DFT results

Crystal	Symmetry	Case	Theory	Remark	Result	lab value
Co2Fe2Mn	Imm2, orthorhombic	-1% uniaxial strain parallel to [100]	GGA-PBEsol	doubtful	lattice parameter a 2.409 Å; lattice parameter b 3.460 Å; unit-cell edge length c 12.14 Å; D_calc 9.334 g cm⁻³; mean nearest-neighbour (NN) spacing 2.409 Å; min. Co–1NN distance 2.409 Å	-
F3P3Pb2Ti2	Pmmm, orthorhombic	-	GGA-PBEsol	-	lattice parameter a 3.925 Å; lattice parameter b 4.951 Å; unit-cell edge length c 8.923 Å; D_calc 6.322 g cm⁻³; mean nearest-neighbour (NN) spacing 2.330 Å; min. Pb–1NN distance 2.870 Å	-
Fe2Li5Ni5O12	C2, monoclinic	-	r²SCAN	-	net magnetization 0.7 μB/atom	-
Co7Mo6	R-3m, rhombohedral	biaxial ε_∥ = +1.6%, (0001) plane	SevenNet-l3i5 (machine-learned potential)	-	atomic volume 13 Å³/atom	unstrained Co7Mo6 (R-3m): volume 12.90 Å³/atom (diffraction)
Mo4S5Te3	Pm, monoclinic	-	r2SCAN+rVV10	doubtful: it includes the strain energy of another functional's geometry	heat of formation -0.7 eV/atom	-
PtTe4V	P2/m, monoclinic	-	GGA-PBEsol	-	calculated band-gap energy 0.0 eV	-
hexagonal-diamond germanium	P63/mmc, hexagonal	P = 4.5 GPa	GGA-PBEsol	-	atomic volume 21 Å³/atom	Ge (Fd-3m) at ambient pressure: volume 22.63 Å³/atom (diffraction)
titanium(IV) oxide (TiO2)	P42/nmc, tetragonal	-	HSE	-	calculated band-gap energy 3.9 eV	TiO2 (TiO2(B)): band gap 3.0 eV (n-type)
HfO4W	Pc, monoclinic	+3% uniaxial strain parallel to [001]	PET-OMat-S (machine-learned potential)	-	atomic volume 12 Å³/atom	-
double perovskite barium nickel tungstate	-	-	LDA	-	calculated band-gap energy 0.6 eV	band gap 3.2 eV (powder, UV-visible diffuse reflectance)
IMn2P	Cm, monoclinic	-3% uniaxial strain parallel to [100]	HSE	-	net magnetization 0.0 μB/atom	-
lanthanum dialuminide (LaAl2)	P6/mmm, hexagonal	-	GGA-PBEsol	-	heat of formation -0.4 eV/atom	LaAl2 (Fd-3m): formation enthalpy -150.7 kJ/mol
Ta2Nb3VN6	P3m1	+3% uniaxial strain along [1-100], other dimensions held	GGA-PBEsol	-	energy relative to the unstrained structure 16.73 meV per atom; uniaxial stress σ (positive in tension) 17.33 GPa	-
In2GeSiO7	Cm	+3% biaxial strain in the (001) plane	r²SCAN	-	electron effective mass 0.31 m_0	-
Ga2InO6Y	P-3m1, trigonal	at the lattice parameters of ScInGa2O6	HSE	-	calculated band-gap energy 4.0 eV	-
InN3Sc2	P-3m1, trigonal	-	GGA-PBEsol	-	calculated E_g (direct) 1.455 eV	-
HfNb3O8	R-3m	-	MACE-MPA-0 (machine-learned potential)	-	heat of formation -2.7 eV/atom	-
L11 CuNi	R-3m, rhombohedral	P = 4.5 GPa	GGA-PBE	-	average v_F 3.451 10⁵ m/s	-
antiperovskite InLa3N	-	-	GGA-PBE	-	heat of formation -0.9 eV/atom	-
Ba2O6SnTi	Fm-3m, cubic	+2.4% (001) biaxial strain, out-of-plane dimension fixed	r2SCANh	-	calculated E_g (direct) 3.862 eV	-
Sb4S2TeSeI4	Pm	+3.6% shear strain between [010] and [100]	HSE06@PBE	-	calculated band-gap energy 1.7 eV	-
molybdenum(IV) selenide (MoSe2)	-	atomically thin sheet	RPBE	-	average in-plane Young's modulus of the sheet 97.13 N/m	-
CoFe	P-6m2, hexagonal	-	LDA	-	c13 185.6 GPa; c33 637.1 GPa; c44 127.6 GPa; ν (Hill average) 0.284; longitudinal wave velocity of the polycrystalline aggregate 7.472 km s⁻¹; transverse wave speed c_T in a polycrystalline solid 4.105 km s⁻¹	-
AuMnZr	C2/m, monoclinic	biaxial ε_∥ = -1%, (010) plane	GGA-PBEsol	-	net magnetization 1.0 μB/atom	-
hexagonal tungsten monocarbide	P-6m2, hexagonal	shear strain of +2.4% between the [1-100] and [11-20] directions	r²SCAN	-	wavenumber of the lowest-lying optical phonon at the Brillouin zone centre (negative if imaginary) 568.1 cm-1	-
Ca3In2N2Zr3	P-4m2, tetragonal	-	PET-MAD-S 1.6 (machine-learned potential)	-	heat of formation -0.9 eV/atom	-
hcp Ni	P63/mmc	-	GGA-PBE	-	lattice parameter a 2.482 Å; unit-cell edge length c 4.087 Å; D_calc 8.939 g cm⁻³; mean nearest-neighbour (NN) spacing 2.482 Å	a = 2.5, c = 4.09 Å (hexagonal, condensed from nickel vapour); Ni (α): density 8.9 g/cm³ (293 K)
InGaAl6N8	Pm	-	GGA-PBEsol	-	calculated band-gap energy 2.4 eV	-
vanadium(IV) sulfide (VS2)	-	atomically thin sheet, +0.75% in-plane uniaxial strain perpendicular to the shortest lattice vector	SevenNet-0 (machine-learned potential)	-	energy relative to the unstrained structure 0.291 meV per atom; uniaxial stress (tension positive) 0.422 N/m	-
PbPdRuZn	P4mm, tetragonal	biaxial ε_∥ = -0.8%, (001) plane	GGA-PBEsol	-	wavenumber of the lowest-lying optical phonon at the Brillouin zone centre (negative if imaginary) 88.19 cm-1	-
YTaAg2Cu8	R3m	-1% biaxial strain in the (0001) plane	r²SCAN	-	lattice parameter a 4.857 Å; unit-cell edge length c 24.41 Å; D_calc 9.931 g cm⁻³; mean nearest-neighbour (NN) spacing 2.554 Å; min. Y–1NN distance 2.853 Å; first-shell Y bond distance (max.) 3.119 Å	-
B2 nickel monoaluminide	Pm-3m, cubic	-	GGA-PBE	-	c44 117.2 GPa; ν (Hill average) 0.304; longitudinal wave velocity of the polycrystalline aggregate 6.585 km s⁻¹; transverse wave speed c_T in a polycrystalline solid 3.494 km s⁻¹; θ_D from elastic constants 506.2 K	C44 112.1 GPa (B2), Poisson's ratio 0.307